DFT results

Compound; Symmetry; Case; Method; Remark; Result; experiment
NiAs-type chromium antimonide (11-20) surface; -; 6.0 Å thick film; DFT (PBE); -; "density of states within about 0.4 eV of the Fermi energy 0.660 states/eV per atom; spin polarization near E_F 27.76 %; maximum spin magnetic moment on a single atom 3.284 μB"; -
B3N2P; P3m1; O_{N} defect (site 1 of 2), with 25% oxygen; revPBE; -; density of states within about 0.4 eV of the Fermi energy 0.069 states/eV per atom; -
As2Mn2Sr; P-3m1; -; DFT (PBEsol); not the ground state; "density of states within about 0.4 eV of the Fermi energy 0.814 states/eV per atom; spin polarization near E_F -7.94 %; maximum spin magnetic moment on a single atom 2.368 μB"; As2Mn2Sr (trigonal CaAl2Si2-type, P-3m1): ordered moment 3.6 μB (for Mn, neutron diffraction)
Ge2MoSi4W2; Fmm2; -; r2SCAN meta-GGA; -; density of states within about 0.4 eV of the Fermi energy 0.127 states/eV per atom; -
CNTi2; R-3m; O_{N} defect, with 25% oxygen; DFT (PBE); -; density of states within about 0.4 eV of the Fermi energy 0.346 states/eV per atom; -
Ge4Mo3Si4W; P4mm; -; WC; -; density of states within about 0.4 eV of the Fermi energy 0.185 states/eV per atom; -
ReRu3; P63/mmc; -; DFT (PBEsol); -; density of states within about 0.4 eV of the Fermi energy 0.691 states/eV per atom; -
IrNiPd2Si8; P2/m; -; r2SCAN meta-GGA; -; density of states within about 0.4 eV of the Fermi energy 0.214 states/eV per atom; -
Cl4CrFe2InO4; -; 2D form; RPBE; not the ground state; "density of states within about 0.4 eV of the Fermi energy 0.385 states/eV per atom; spin polarization near E_F -25.43 %; maximum spin magnetic moment on a single atom 3.914 μB"; -
C5Si4Ta; P3m1; B_{C} defect (site 3 of 5), 1/20 substitution; DFT (PBEsol); -; density of states within about 0.4 eV of the Fermi energy 0.189 states/eV per atom; -
Ir2NiPtSi4; Pm; Al_{Si} defect (site 2 of 4), 1/16 substitution; r2SCAN meta-GGA; -; density of states within about 0.4 eV of the Fermi energy 0.224 states/eV per atom; -
NS2Sc3; Immm; -; r2SCAN meta-GGA; -; density of states within about 0.4 eV of the Fermi energy 0.410 states/eV per atom; -